Simulation summary

TaCr3VN5 (space group No. 8); MACE-MPA-0 (machine-learned potential); volume: 8.9 Å³ per atom
SnSiGe2 (space group No. 156), (0001) biaxial strain, ε = +0.75%; PET-OMat-S (machine-learned potential); volume: 26.1 Å³ per atom
Sc2AlIn3N6 (space group No. 1), (010) biaxial strain, ε = -1.5%; PBE; volume: 14.3 Å³ per atom
alpha-MoSi2; TPSS; volume: 13.3 Å³ per atom [observed: volume 13.42 Å³/atom (diffraction)]
Si3Ge5 (space group No. 6), (010) biaxial strain, ε = +2%; PBEsol; volume: 22.4 Å³ per atom
ZrTi3O8 (space group P2/m); rigid-ion Morse (force field); volume: 11.0 Å³ per atom
WPtSe4 (space group No. 31); rev-vdW-DF2; volume: 21.3 Å³ per atom
Hf2Zr2SnS10 (space group No. 166); PBEsol; volume: 20.0 Å³ per atom
GeSi3 (space group No. 44); Tersoff (force field); volume: 20.6 Å³ per atom
W2MoN3 (space group No. 187); rSCAN; volume: 10.2 Å³ per atom
MgZn4S4Se (space group No. 160), uniaxially strained by +0.75% along [1-100]; LDA; volume: 19.9 Å³ per atom
Ga6PAs5 (space group No. 8), (001) biaxial strain, ε = -1.5%; PBE; volume: 22.7 Å³ per atom